Simulation summary

nickeline (NiAs) (space group P63/mmc); GGA-PBEsol; atomic volume 14 Å³ per atom; vs experimental value: volume = 14.07 Å³/atom (diffraction)
hexagonal Zr4TiC2Se (space group P-6m2, no. 187); vdW-DF3-opt2; DOS within ~0.2 eV of EF 0.450 states/eV per atom
monoclinic Ta2Re4Mo (space group C2/m, no. 12); r2SCAN meta-GGA; calculated E_gap 0.0 eV
monoclinic HfTa2W8 (space group C2/m, no. 12), -0.75% uniaxial deformation along [001]; r2SCAN meta-GGA; DOS within ~0.4 eV of EF 0.504 states/eV per atom; ΔE vs. the undeformed cell 0.864 meV per atom; uniaxial stress (tension positive) -2.116 GPa
orthorhombic ScZr4In (space group Cmmm, no. 65); vdW-DF3-opt2; atomic volume 22 Å³ per atom
orthorhombic ordered Hg0.4Cd0.6Se0.8Te0.2 (space group Imm2, no. 44), +2% biaxial (100) strain at constant perpendicular cell length; HSE12; calculated E_gap 0.8 eV
tetragonal VPd6In (space group P4/mmm, no. 123), under 2.5 GPa; WC; magnetization M 0.1 μB per atom
orthorhombic TiRhPtCu (space group Pmmm, no. 47); SG4; transverse wave speed cT in a polycrystalline solid 2.949 km/s; θD^el 410.8 K
cubic Zn3CuSe4 (space group P-43m, no. 215); mBEEF (remark: doubtful: the average over energy may be far from the value at the Fermi level itself, and can even change the other way); DOS within ~0.2 eV of EF 0.661 states/eV per atom
β-tridymite silicon(IV) oxide (space group P6_3/mmc, no. 194); SevenNet-l3i5 (machine-learned potential); atomic volume 17 Å³ per atom; vs experimental value: volume = 15.23 Å³/atom (diffraction)
tetragonal K3SeO4F (space group I4/mcm, no. 140); GGA-PBEsol; atomic volume 17 Å³ per atom
Mg3S2Se (space group P63mc); GGA-PBEsol; E_form -1.4 eV/atom
monoclinic C12H12S4 (space group P2_1/c, no. 14), under 2 GPa; HSE06+D3(BJ); calculated smallest direct gap 2.137 eV; reciprocal of the direction-averaged inverse hole effective mass 0.700 m_e
Co4PtCu (space group P-6); r2SCAN meta-GGA (remark: without LO-TO splitting); top zone-centre optical mode 268 cm⁻¹
monoclinic IrTaO4 (space group P2/c, no. 13); GGA-PBEsol; E_form -1.9 eV/atom
rhombohedral NaAg2YCl6 (space group R3, no. 146); r2SCAN meta-GGA; GH 8.32 GPa; Hill Young's modulus EH 23.02 GPa; elastic stiffness coefficient c11 44.80 GPa; elastic stiffness coefficient c12 28.61 GPa; elastic stiffness coefficient c13 27.63 GPa
trigonal B2Sb4N3P3 (space group P3m1, no. 156); rVV10; E_form 0.6 eV/atom
wurtzite cadmium(II) telluride (space group P6_3mc, no. 186), applied [0001]–[11-20] shear of +1.5%; GGA-PBEsol; average electron effective mass 0.06 m_e; vs experimental value: unstrained CdTe (F-43m): electron mass = 0.106 m_e
orthorhombic InSbTe2 (space group Imma, no. 74); r2SCAN meta-GGA; energy per atom referenced to the R-3m atomic arrangement 10.94 meV per atom
triclinic Ca2V2O6F (space group P1, no. 1); PBE+U; cell length a 7.037 angstrom; lattice parameter b 7.164 angstrom; length of lattice vector c 7.166 angstrom
rhombohedral AgPt7 (space group R-3m, no. 166); EAM (force field); elastic stiffness coefficient c44 48.09 GPa; Voigt-Reuss-Hill Poisson ratio ν_VRH 0.386; polycrystalline longitudinal sound velocity 3.918 km/s; transverse wave speed cT in a polycrystalline solid 1.689 km/s; θD^el 229.5 K
RbTaCl6 (space group C2/m); r2SCAN meta-GGA; theoretical density 3.405 g/cm^3; mean nearest-neighbour (NN) spacing 2.505 angstrom; cell length a 8.037 angstrom; lattice parameter b 9.652 angstrom; length of lattice vector c 6.281 angstrom; conventional-cell β 106.5 degrees
trirutile Ta2VO6, under biaxial strain of +3% in the (001) plane; GGA-PBEsol (remark: not the ground state; doubtful: two programs disagree under PBEsol); optical extinction coefficient at a wavelength of 589 nm 0.610; optical extinction coefficient at a wavelength of 193 nm 1.460
HfCr3C2N2 (space group C2/m); r2SCAN meta-GGA; cell length a 11.56 angstrom; lattice parameter b 2.867 angstrom; length of lattice vector c 4.910 angstrom; theoretical density 8.656 g/cm^3; mean nearest-neighbour (NN) spacing 2.046 angstrom; conventional-cell β 114.3 degrees
rhombohedral Zr3VSe8 (space group R-3m, no. 166); PET-OMat-S (machine-learned potential) (remark: doubtful: it includes the strain energy of another functional's geometry); E_form -1.1 eV/atom
rhombohedral caesium hexafluorotantalate (space group R-3m, no. 166), at the lattice parameters of RbTaF6; r²SCAN+rVV10; calculated smallest direct gap 7.098 eV
trigonal Ni9AuSn2 (space group P-3m1, no. 164); GGA-PBEsol; E_form -0.1 eV/atom
LaZn2 (space group Imma), -1.5% biaxial strain in the (010) plane; GGA-PBEsol; DOS within ~0.2 eV of EF 0.768 states/eV per atom; ΔE vs. the undeformed cell 3.353 meV per atom
cubic tin(IV) hydride (space group I-43m, no. 217); B3PW91; calculated smallest direct gap 7.840 eV
monoclinic C9H3Cl2NO2S (space group C2/c, no. 15), under 3 GPa; DFT-LDA; average electron effective mass 4.47 m_e
trigonal MgHg5Te6 (space group P3m1, no. 156); SevenNet-0 (machine-learned potential); E_form -0.3 eV/atom
hexagonal CaZnSi (space group P6_3/mmc, no. 194), under biaxial strain of -2.25% in the (0001) plane; optPBE-vdW; atomic volume 21 Å³ per atom